spinel MgIn2O4 (space group Fd-3m) was studied in PBEsol, where its volume equals 12.8 Å³/atom.
Nb2Se5 (space group I4/mmm) was studied in CHGNet 0.3.0 (machine-learned potential), where its volume equals 41.4 Å³/atom.
Be2HgSeTe2 (space group #119) was studied in WC, where its volume equals 23.6 Å³/atom.
TaTi (space group #65) (uniaxially strained by -1.6% along [100]) was studied in EAM (force field), where its volume equals 17.8 Å³/atom.
Measurements on Se (P3121) find a volume of 27.26 Å³/atom (diffraction). Within LDA, trigonal Se (space group P3121) (remark: doubtful: it relaxed to a cell whose proportions differ from the given one's by over 8%) is found to have a volume of 23.0 Å³/atom.
Experimentally, AgInO2 (R-3m) at ambient pressure has a volume of 14.63 Å³/atom (diffraction). AgInO2 (space group P3m1) (at 4 GPa) was studied in PBE, where its volume equals 16.2 Å³/atom.
zinc-blende SiGe (space group F-43m) (-0.75% biaxial strain in the (001) plane) was studied in PBEsol, where its volume equals 21.0 Å³/atom.
Within PET-OMAD-S (machine-learned potential), GaInAsSb (space group #25) is found to have a volume of 28.4 Å³/atom.
W4S7Se (space group #6) was studied in MACE-MPA-0+D3(BJ) (machine-learned potential), where its volume equals 18.2 Å³/atom.
In the lab, TiO2 (P42/mnm) shows a volume of 10.41 Å³/atom (diffraction). Within PBE+D3(BJ)-ATM, rutile titanium dioxide is found to have a volume of 10.5 Å³/atom.
Experimentally, unstrained EuO (Fm-3m) has a volume of 17.01 Å³/atom (diffraction). rocksalt europium monoxide (uniaxially strained by +0.5% along [111]) was studied in MACE-MPA-0 (machine-learned potential), where its volume equals 16.5 Å³/atom.
Within PET-OMAD-S (machine-learned potential), SnSi3O8 (space group P3) (-1.5% biaxial strain in the (0001) plane) is found to have a volume of 17.2 Å³/atom.